Within r2SCAN, Mo$_{8}$NbW (space group P$\bar{1}$, No. 2) (remark: without LO-TO splitting) is found to have a highest Γ-point phonon frequency of 273 cm^-1.
Within PBEsol, CuZnSn$_{2}$O$_{6}$ (space group R3, No. 146) (remark: without LO-TO splitting) is found to have a highest Γ-point phonon frequency of 586 cm^-1.
BiSAt (space group P2$_{1}$/m, No. 11) (uniaxial strain ε = +1.5% along [100]) was studied in rVV10 (remark: without LO-TO splitting), where its highest Γ-point phonon frequency equals 232 cm^-1.
Within BEEF-vdW, tetragonal PtS (uniaxial strain ε = -1.5% along [100]) (remark: without LO-TO splitting) is found to have a highest Γ-point phonon frequency of 440 cm^-1.
Within HSE06, V$_{2}$Sn (space group I4/mmm, No. 139) (under 3 GPa pressure) (remark: without LO-TO splitting) is found to have a highest Γ-point phonon frequency of 275 cm^-1.
Within PET-OMat-S (machine-learned potential), YZrIr2Al (space group I-4m2) (-2.4% uniaxial strain along [001]) (remark: without LO-TO splitting) is found to have a highest Γ-point phonon frequency of 324 cm^-1.
Within PBEsol, YGaSi2 (space group P4/mmm) (remark: without LO-TO splitting) is found to have a highest Γ-point phonon frequency of 291 cm^-1.
Within r2SCAN, ScInW$_{2}$N$_{6}$ (space group Pm, No. 6) ((100) plane strained biaxially by -3%, remaining dimensions unchanged) (remark: without LO-TO splitting) is found to have a highest Γ-point phonon frequency of 1015 cm^-1.
Within LDA, SbCl$_{2}$Br (space group P1, No. 1) (remark: without LO-TO splitting) is found to have a highest Γ-point phonon frequency of 274 cm^-1.
LuTaO$_{4}$ (space group P2/c, No. 13) (uniaxial strain ε = +2.4% along [010]) was studied in PET-MAD-S 1.6 (machine-learned potential) (remark: without LO-TO splitting), where its highest Γ-point phonon frequency equals 790 cm^-1.
Within r²SCAN+rVV10, ordered Hf$_{0.75}$Zr$_{0.25}$Se$_{2}$ (space group P$\bar{3}$m1, No. 164) (under 4 GPa pressure) (remark: without LO-TO splitting) is found to have a highest Γ-point phonon frequency of 280 cm^-1.
Within BEEF-vdW, BaTiP$_{2}$O$_{8}$ (space group P$\bar{3}$m1, No. 164) (remark: without LO-TO splitting) is found to have a highest Γ-point phonon frequency of 1140 cm^-1.
Within r2SCAN, Hf$_{2}$Pt$_{2}$ZnHg (space group C2/m, No. 12) ((001) plane strained biaxially by +1.6%, remaining dimensions unchanged) (remark: without LO-TO splitting) is found to have a highest Γ-point phonon frequency of 193 cm^-1.
Within r2SCAN, Fe$_{2}$GaB$_{2}$ (space group Cmmm, No. 65) (remark: without LO-TO splitting) is found to have a highest Γ-point phonon frequency of 919 cm^-1.
Within EAM (force field), δ-Pd$_{2}$Al$_{3}$ (space group P$\bar{3}$m1, No. 164) (remark: without LO-TO splitting) is found to have a highest Γ-point phonon frequency of 292 cm^-1.
Within r2SCAN, NbPtGa (space group F$\bar{4}$3m, No. 216) (remark: without LO-TO splitting) is found to have a highest Γ-point phonon frequency of 212 cm^-1.
PdAu2Zn2 (space group R-3m) was studied in r2SCAN (remark: without LO-TO splitting), where its highest Γ-point phonon frequency equals 179 cm^-1.
Ba$_{2}$RuAgC (space group P4/mmm, No. 123) was studied in MACE-MPA-0 (machine-learned potential) (remark: without LO-TO splitting), where its highest Γ-point phonon frequency equals 352 cm^-1.
Within PET-MAD-S 1.6 (machine-learned potential), ScGa$_{2}$AlN$_{4}$ (space group Cmmm, No. 65) (remark: without LO-TO splitting) is found to have a highest Γ-point phonon frequency of 724 cm^-1.
Within PBEsol, Ti$_{2}$AgCuGa$_{2}$ (space group P$\bar{6}$m2, No. 187) (under 12 GPa pressure) (remark: without LO-TO splitting) is found to have a highest Γ-point phonon frequency of 311 cm^-1.
Within HISS+SOC, Pt3Al (space group Pm-3m) (+0.8% biaxial strain in the (110) plane) (remark: without LO-TO splitting) is found to have a highest Γ-point phonon frequency of 222 cm^-1.
Within r2SCAN, TiO2-II (space group Pbcn) (-1.2% uniaxial strain along [010]) (remark: without LO-TO splitting) is found to have a highest Γ-point phonon frequency of 825 cm^-1. When unstrained TiO2 (rutile, P42/mnm) is measured, the highest zone-centre phonon is 826 cm⁻¹ (single crystal, B2g mode).
Within MACE-MPA-0 (machine-learned potential), Nb$_{4}$InGaC$_{2}$ (space group P$\bar{6}$m2, No. 187) (remark: without LO-TO splitting) is found to have a highest Γ-point phonon frequency of 512 cm^-1.
Within PBEsol, Mo$_{2}$Zn (space group P$\bar{3}$m1, No. 164) (remark: without LO-TO splitting) is found to have a highest Γ-point phonon frequency of 228 cm^-1.
CsNaCdTe$_{2}$ (space group I$\bar{4}$m2, No. 119) was studied in PBEsol (remark: without LO-TO splitting), where its highest Γ-point phonon frequency equals 209 cm^-1.
ordered SnS$_{0.5}$Te$_{0.5}$ (space group R$\bar{3}$m, No. 166) was studied in r2SCAN (remark: without LO-TO splitting), where its highest Γ-point phonon frequency equals 211 cm^-1.
Within PBEsol, c-BAs (remark: without LO-TO splitting) is found to have a highest Γ-point phonon frequency of 691 cm^-1. When BAs (F-43m) is measured, the highest zone-centre phonon is 698 cm⁻¹ (zinc blende, single crystal, 294 K, Raman spectroscopy).
S (space group Cmcm, No. 63) (under 2 GPa pressure) was studied in r²SCAN+D3(BJ) (remark: without LO-TO splitting), where its highest Γ-point phonon frequency equals 753 cm^-1. In the lab, S (orthorhombic S8, Fddd) at ambient pressure shows a highest zone-centre phonon of 470 cm⁻¹ (powder, Raman).
ScHfTaO$_{6}$ (space group P4$_{2}$nm, No. 102) (uniaxial strain ε = +1.5% along [100]) was studied in PBEsol (remark: without LO-TO splitting), where its highest Γ-point phonon frequency equals 817 cm^-1.
Within r2SCAN, Y$_{2}$CN$_{2}$O$_{2}$ (space group P$\bar{3}$m1, No. 164) ((0001)-plane biaxial strain: +3%) (remark: without LO-TO splitting) is found to have a highest Γ-point phonon frequency of 2142 cm^-1.
CsMnSe$_{2}$ (space group I$\bar{4}$m2, No. 119) was studied in PBEsol (remark: without LO-TO splitting), where its highest Γ-point phonon frequency equals 236 cm^-1.
Within r2SCAN, Nb$_{2}$RuMo (space group Pmmm, No. 47) (remark: without LO-TO splitting) is found to have a highest Γ-point phonon frequency of 270 cm^-1.